LuSeF (space group Pnma)
functional: r²SCAN
calculated density: 8.46 g/cm^3
energy relative to competing phases: 49 meV per atom
cohesive energy (E_coh): 5.65 eV atom⁻¹

BaPbF6 (barium hexafluoroplumbate) (space group R-3)
functional: GGA-PBEsol
atomic volume: 15.0 Å³/atom
measured: BaPbF6 (R-3m): volume = 15.08 Å³/atom (diffraction)

BaZr2SbTe5 (space group Imm2)
functional: r2SCAN+rVV10
calculated density: 6.40 g/cm^3
energy relative to competing phases: 219 meV per atom
cohesive energy (E_coh): 4.23 eV atom⁻¹
electronic density of states at the Fermi level N(EF): 0.28 per eV per atom

Ca2ZnH2 (space group I4/mmm)
functional: r2SCAN+rVV10
calculated density: 2.76 g/cm^3
cohesive energy (E_coh): 2.59 eV atom⁻¹
electronic density of states at the Fermi level N(EF): 0.488 per eV per atom

NaAgTa2O6 (space group R3)
functional: r²SCAN
magnetization M: 0.00 μ_B/atom

CsAu3S2 (space group P-3m1)
functional: r2SCAN+rVV10
effective mass of electrons: 0.37 m0

Ba3Mn2Cd4Sb6 (space group P-3m1)
functional: r2SCAN+rVV10
effective mass of electrons: 0.14 m0

PbFCl-type barium fluoroiodide
functional: the Bethe-Salpeter equation (on r2SCAN's bands)
lowest singlet exciton binding energy from the Bethe–Salpeter equation: 0.456 eV
singlet–triplet exchange splitting of the lowest exciton: 90.4 meV

Ca3AlN3 (space group P2_1/c)
functional: r²SCAN
optical permittivity ε_opt: 5.28
lowest Γ-point optical vibrational wavenumber: 85 cm-1
highest phonon frequency at Γ with the non-analytical term correction: 742 cm-1
mean polar phonon frequency: 189 cm-1

Pd2BeZn (space group P4/mmm)
functional: phonons alone in PBEsol, at 300 K
electron mean free path λ (300 K): 25.2 nm

GeO2 (germania) (space group Ama2)
functional: r2SCAN+rVV10
calculated density: 3.66 g/cm^3
cohesive energy (E_coh): 5.01 eV atom⁻¹
measured: GeO2 (phase not stated): density = 4.3 g/cm³; GeO2 (tetragonal, P42/mnm): cohesive energy = 4.9919 eV per atom (0 K)

ScHf2Ru3Si3 (space group Ima2), spin-restricted
functional: r2SCAN+rVV10
calculated density: 9.47 g/cm^3
cohesive energy (E_coh): 6.79 eV atom⁻¹
electronic density of states at the Fermi level N(EF): 0.308 per eV per atom

MgSc2Te2Br4 (space group C2/m)
functional: r2SCAN+rVV10
magnetization M: 0.00 μ_B/atom

LaCuSb2 (space group P4/nmm), wavelength: 633, thickness: 10
functional: GGA-PBEsol
CIELAB chroma C*ab: 4
flat-surface solar absorptance: 45 %
visible light transmittance of a 10 nm thick film: 22 %
spectral width of the hyperbolic region: 0.05 eV

ZrBeB (space group P-6m2)
functional: GGA-PBEsol
logarithmically averaged phonon energy ħω_log: 36.6 meV
London penetration depth λL in the clean limit: 43 nm
intrinsic coherence length ξ0: 1189 nm
twice the first moment of the Eliashberg function α²F(ω): 852 meV²

Mg5CuHg3 (space group P-31m)
functional: r²SCAN
magnetization M: 0.00 μ_B/atom